{"compound": "LaTi0.75Pd0.25O3", "space_group": "Pnma, #62", "system": "statistically disordered mixed crystal", "method": "r2SCAN+U", "remark": "The cell didn't keep the structure that is given, since its atoms moved up to 1.2 Å from their sites, so its values are those of a distorted form", "cell volume per atom [Å³ per atom]": 13.1}
{"compound": "Ni3Pt0.25Al0.75", "space_group": "Pm-3m, #221", "system": "statistically disordered mixed crystal", "method": "r2SCAN", "cell volume per atom [Å³ per atom]": 11.2}
{"compound": "PaOSeCl", "space_group": "R3m, #160", "method": "r2SCAN+rVV10", "cell volume per atom [Å³ per atom]": 21.7}
{"compound": "NiPdF6", "space_group": "R-3", "method": "r2SCAN+U", "cell volume per atom [Å³ per atom]": 11.7}
{"compound": "Ni3Ge0.25Sn0.75", "space_group": "Pm-3m, #221", "system": "statistically disordered mixed crystal", "method": "r2SCAN", "cell volume per atom [Å³ per atom]": 12.2}
{"compound": "CoNbTe2", "space_group": "Cmce, #64", "measured": "volume 22.05 Å³/atom (diffraction)", "method": "r2SCAN+rVV10", "cell volume per atom [Å³ per atom]": 22.7}
{"compound": "Ni3Pb2S2", "space_group": "R-3m", "measured": "volume 17.51 Å³/atom (diffraction)", "method": "r2SCAN", "cell volume per atom [Å³ per atom]": 17.8}
{"compound": "Nb0.75Ti2.25Se4", "space_group": "P63/m", "system": "random alloy", "method": "r2SCAN", "cell volume per atom [Å³ per atom]": 21.9}
{"compound": "ilmenite-type CuVO3", "space_group": "R-3, #148", "method": "r2SCAN", "cell volume per atom [Å³ per atom]": 9.9}
{"compound": "Pb2UO2(PO4)2", "space_group": "P-1, #2", "measured": "volume 15.32 Å³/atom (diffraction)", "method": "r2SCAN", "cell volume per atom [Å³ per atom]": 15.5}
{"compound": "V1.5Ti1.5O5", "space_group": "C2/c, #15", "system": "statistically disordered mixed crystal", "method": "r2SCAN+U", "cell volume per atom [Å³ per atom]": 10.6}
{"compound": "NiCr3(SO4)6", "space_group": "R3", "method": "r2SCAN", "cell volume per atom [Å³ per atom]": 12.3}
{"compound": "Ir0.5Pt0.5Ge", "space_group": "Pnma", "system": "random alloy", "method": "r2SCAN", "cell volume per atom [Å³ per atom]": 15.9}
{"compound": "Ag2CoF6", "space_group": "P4_2/mnm, #136", "method": "r2SCAN", "cell volume per atom [Å³ per atom]": 13.8}
{"compound": "BiGaF6", "space_group": "R-3, #148", "method": "r2SCAN", "cell volume per atom [Å³ per atom]": 14.5}
{"compound": "Nb1.5V0.5CAs", "space_group": "P6_3/mmc, #194", "system": "statistically disordered mixed crystal", "method": "r2SCAN", "cell volume per atom [Å³ per atom]": 13.8}
{"compound": "V2O3(SeO3)2", "space_group": "P2_1/c, #14", "measured": "volume 13.23 Å³/atom (293 K, diffraction)", "method": "r2SCAN+rVV10", "cell volume per atom [Å³ per atom]": 13.0}
{"compound": "Ba6Hf5S16", "space_group": "I4/mmm", "method": "r2SCAN+rVV10", "cell volume per atom [Å³ per atom]": 25.3}
{"compound": "TlBeSbCl6", "space_group": "P3, #143", "method": "r2SCAN+rVV10", "cell volume per atom [Å³ per atom]": 27.4}
{"compound": "Mn3Nb(PO4)6", "space_group": "R3, #146", "method": "r2SCAN", "cell volume per atom [Å³ per atom]": 12.4}
{"compound": "GdAl0.875Ga0.125O3", "space_group": "Pnma", "system": "random alloy", "method": "r2SCAN", "cell volume per atom [Å³ per atom]": 10.5}
{"compound": "Lu0.2Sc1.8Si2O7", "space_group": "C2/m, #12", "system": "statistically disordered mixed crystal", "method": "r2SCAN", "cell volume per atom [Å³ per atom]": 11.6}
{"compound": "Ni2Sc2O7", "space_group": "Fd-3m, #227", "method": "r2SCAN", "cell volume per atom [Å³ per atom]": 9.6}
{"compound": "ordered Sr0.75Ca0.25HBr", "space_group": "P4mm, #99", "method": "r2SCAN+rVV10", "cell volume per atom [Å³ per atom]": 20.6}